Calculated properties

Formula; Space group; System; Functional; Average volume per atom [Å^3/atom]; measured
Ga4SeS3; Pm, no. 6; -; DFT (PBEsol); 22.8; -
wurtzite BP; P63mc, no. 186; biaxial ε∥ = -1%, (0001) plane; DFT (PBE); 11.5; unstrained BP (F-43m): volume 11.77 Å³/atom (diffraction)
PtAuNi2Si2; P3m1; -1.5% biaxial strain in the (0001) plane; DFT (r2SCAN); 13.9; -
Pb2NbSnO6; P4mm, no. 99; -; rSCAN; 14.3; -
Ag2CuIn; P3m1, no. 156; -; DFT (r2SCAN); 17.8; -
Bi2SbSe3; P3m1, no. 156; -; DFT (LDA); 27.6; -
ilmenite-type MnSnO3; R-3; -; DFT (PBE); 12.4; volume 12.02 Å³/atom (diffraction)
NaAg4Sb2; R-3m, no. 166; uniaxial strain ∥ [1-100]: -1.5%; rev-vdW-DF2; 23.1; -
HfZr2Nb2N5; R3m, no. 160; 16 GPa; DFT (PBE); 10.9; -
ZnCNi3; Pm-3m; +3% biaxial strain in the (001) plane; DFT (LDA); 10.4; -
Ga2AlP2Sb; P3m1, no. 156; -; DFT (PBE); 24.1; -
CdZnS2; P63mc, no. 186; biaxial ε∥ = -1%, (10-10) plane; Stillinger-Weber (force field); 21.9; -
MgAl; P-6m2, no. 187; -; MEAM (force field); 19.9; -
CaZn3O4; Amm2, no. 38; -; MACE-MPA-0 (machine-learned potential); 14.3; -
CoNiSi4; P4/mmm, no. 123; biaxial ε∥ = +1%, (001) plane; PET-MAD-S 1.6 (machine-learned potential); 12.8; -
Cu2NF; P-4m2; at 5 GPa; PET-OMat-S (machine-learned potential); 11.4; -
WCrS4; P-6m2, no. 187; -; rVV10; 17.7; -
Cd4SSeTe2; Pm, no. 6; uniaxial strain ∥ [010]: -0.5%; DFT (PBE); 31.6; -
LiHgSn; P63/mmc; -; MACE-MPA-0 (machine-learned potential); 22.8; -
GaAl2PAs2; P3m1, no. 156; 1 GPa; DFT (PBEsol); 21.7; -
AuCdSn2; P-3m1, no. 164; -; DFT (PBE); 26.1; -
Hg2STe; P3m1, no. 156; -; PET-OMat-S (machine-learned potential); 31.9; -
InS; R3m, no. 160; -; optB88-vdW; 27.1; InS (Pnnm): volume 23.29 Å³/atom (diffraction)
ZrSe2; P21/c; -; DFT (PBE); 24.1; -